DFT results

SrMoO4 (strontium molybdate) (I4_1/amd, No. 141) | r2SCAN+rVV10 | calculated band gap 4.29 eV
Pb3SeTe2 (P-3m1, No. 164) | hybrid DFT (HSE06) | calculated smallest direct gap 1.087 eV
Ta3CrAl2C2 (P3m1), +1% biaxial strain in the (0001) plane | DFT (r2SCAN) | strain normal to the (0001) plane -0.771 %
BiAlF6 (R-3, No. 148) | DFT (LDA) | volume 12.8 Å³ per atom
Pt3PdSe8 (R-3m, No. 166), +3.6% shear strain between [11-20] and [0001] | r2SCAN+D3(BJ) | mean distance to the nearest neighbour 2.506 Å | shortest distance from Pt to its first shell of neighbours 2.504 Å | longest distance from Pt to its first shell of neighbours 2.507 Å
tetragonal calcium titanate, -3% biaxial strain in the (001) plane | rigid-ion Morse (force field) | energy relative to the unstrained cell 19.41 meV/atom | mean in-plane stress, positive in tension -9.646 GPa
tetragonal SnTiO3 (P4mm, No. 99) | WC (remark: doubtful) | mean electron mass 1.00 electron masses
MnAl (manganese aluminum) (P4/mmm, No. 123) | PBEsol+DMFT | largest lasting moment of a d shell in the paramagnet 2.254 μB | largest instantaneous moment of a d shell 2.752 μB
Rb5RhTeO2 (P4/mmm) | DFT (LDA) | largest spin moment on one atom 1.250 μB
Cs2Li2RhO4 (Immm, No. 71), +1% biaxial strain in the (001) plane | DFT (r2SCAN) | volume 16.4 Å³ per atom
SrO2 (strontium peroxide) (I4/mmm, No. 139), +2% uniaxial strain along [100], other dimensions held | OFR2 | calculated smallest direct gap 2.792 eV
Ti3Ni4 (R-3, No. 148), at 12 GPa | MACE-MPA-0 (machine-learned potential) | volume 12.3 Å³ per atom [observed: Ti3Ni4 (R-3) at ambient pressure: volume 13.03 Å³/atom (293 K, diffraction)]
rock-salt YS (Fm-3m) | PET-OMat-S (machine-learned potential) | bulk modulus 92 GPa [observed: bulk modulus 93 GPa (powder, high-pressure energy-dispersive XRD)]
Fe2MnNi5 (Pmmm, No. 47) | DFT-PBEsol | energy of formation -0.02 eV per atom
CrBiTe2 (R-3m, No. 166), at 4.5 GPa | hybrid DFT (HSE06) | net moment 0.00 μB per atom
Zr2CrAg (P4/mmm, No. 123) | DFT-PBEsol | energy of formation 0.02 eV per atom
Rh2CoPtAl4 (R-3m, No. 166) | DFT (LDA) | net moment 0.09 μB per atom
GaIn3AlN5 (R3m, No. 160), -0.75% uniaxial strain along [11-20] | hybrid DFT (HSE06) | lattice constant a 3.367 Å | lattice constant c 41.64 Å | density 6.264 g/cm³ | mean distance to the nearest neighbour 2.014 Å | shortest distance from Ga to its first shell of neighbours 1.920 Å | longest distance from Ga to its first shell of neighbours 2.039 Å
Sr2Cr3As2O2 (I4/mmm, No. 139), spins alternating (100) planes | DFT (r2SCAN) | calculated band gap 0.00 eV
Ge2CdO2I2 (C2/m, No. 12) | rVV10 | lowest optical phonon at the zone centre (negative if imaginary) -130.4 cm⁻¹
AgHoO2 (R-3m, No. 166), on the lattice of NaHoO2 | hybrid DFT (HSE06) | net moment 1.00 μB per atom
D019 Fe3Ga, -2% uniaxial strain along [0001] | DFT-PBEsol | lattice constant a 5.117 Å | lattice constant c 4.030 Å | density 8.620 g/cm³ | mean distance to the nearest neighbour 2.470 Å | shortest distance from Fe to its first shell of neighbours 2.448 Å | longest distance from Fe to its first shell of neighbours 2.670 Å
Pd5SnTe2 (I4/mmm, No. 139), -1% biaxial strain in the (001) plane | rev-vdW-DF2 | density of states within about 0.2 eV of the Fermi level 0.332 states/eV per atom | energy relative to the unstrained cell 1.639 meV/atom | mean in-plane stress, positive in tension -1.462 GPa
ZrPtSb (Pnma, No. 62) | DFT (LDA) (remark: doubtful: it includes the strain energy of another functional's geometry) | energy of formation -0.74 eV per atom
TiVS4 (P-3m1) | rVV10 | density of states within about 0.2 eV of the Fermi level 0.329 states/eV per atom | spin polarisation near the Fermi level 36.77 % | largest spin moment on one atom 1.004 μB | magnetocrystalline anisotropy (positive for an easy axis) -0.006 meV/atom | magnetocrystalline anisotropy per volume (positive for an easy axis) -0.054 MJ/m³ | orbital moment of the most magnetic element -0.011 μB
8H-silicon carbide, +1.8% shear strain between [11-20] and [1-100] | GW (G₀W₀@HSE06) | calculated band gap 2.64 eV [observed: unstrained SiC (8H, P63mc): band gap 2.86 eV (indirect, exciton gap)]
MgIn2 (I4/mmm, No. 139), +1.5% uniaxial strain along [110] | DFT-PBEsol | lowest optical phonon at the zone centre (negative if imaginary) 44.81 cm⁻¹
Zr3NiLiCuAl3 (P-62c, No. 190), at 3 GPa | MACE-MPA-0 (machine-learned potential) | volume 16.1 Å³ per atom
Sr2TiSnO6 (Fm-3m, No. 225) | DFT (r2SCAN) | density 5.748 g/cm³ | mean distance to the nearest neighbour 2.131 Å | lattice constant a 7.968 Å | mean distance from the Sr site to its 12 nearest neighbours 2.817 Å
WNiP (P-62m, No. 189), -3.6% uniaxial strain along [0001] | MACE-MPA-0 (machine-learned potential) | energy relative to the unstrained cell 6.306 meV/atom | uniaxial stress, positive in tension -4.498 GPa
Nb2MnFeIr2Al2 (P-4m2, No. 115) | DFT (r2SCAN) | density of states within about 0.2 eV of the Fermi level 0.737 states/eV per atom | spin polarisation near the Fermi level 12.97 % | largest spin moment on one atom 3.632 μB
In2Al4P3Sb3 (P3m1, No. 156) | SG4 | energy of formation -0.13 eV per atom